| crystal | symmetry | case | experimental value | method | vacuum work function [eV] |
|---|---|---|---|---|---|
| Co<sub>5</sub>CuGa<sub>4</sub> | P4/mmm, tetragonal | (110)-oriented surface, slab thickness = 8.0 Å | - | HSE06 | 4.2 |
| MgRuO<sub>4</sub> | - | thin film exposing the (001) face, slab thickness of about 10 Å, indexed in the ordered cell, O atoms nearest the surface replaced with S | - | PBEsol | 5.5 |
| BaInP | Pnma, orthorhombic | (100)-oriented surface, slab thickness = 15.2 Å | - | SG4 | 3.4 |
| Co4NiCu | P3m1 | (11-20) surface, 6.1 Å film | - | vdW-DF | 4.1 |
| FeCo<sub>6</sub>Pd | P3m1, trigonal | (11-20)-oriented surface, slab thickness = 6.3 Å | - | r2SCAN | 4.4 |
| TaNiAl<sub>2</sub> | P4/mmm, tetragonal | (110)-oriented surface, slab thickness = 10.0 Å | - | HSE06 | 4.4 |
| Ca3Mg3In2 | P-62m | (10-10) surface, 6.9 Å film | - | TM | 3.0 |
| La<sub>2</sub>Pd<sub>6</sub>In | P-3m1, trigonal | (10-11)-oriented surface, slab thickness = 11.6 Å | - | PBEsol | 2.9 |
| YAg<sub>2</sub>Al<sub>2</sub> | P4/nmm, tetragonal | (110)-oriented surface, slab thickness = 6.4 Å | - | PBEsol | 4.0 |
| PdSe2 | Pa-3 | (010) surface, 12.0 Å film | PdSe2 (puckered pentagonal layered, Pbca): work function 4.88 eV (film, 20 layers, Kelvin probe force microscopy) | vdW-DF-cx | 4.9 |
| MnCoB2 | Pmc21 | (010) surface, 11.9 Å film | - | PBEsol | 4.5 |
| InSn<sub>2</sub> | I4/mmm, tetragonal | (001)-oriented surface, slab thickness = 22.1 Å | - | WC | 3.9 |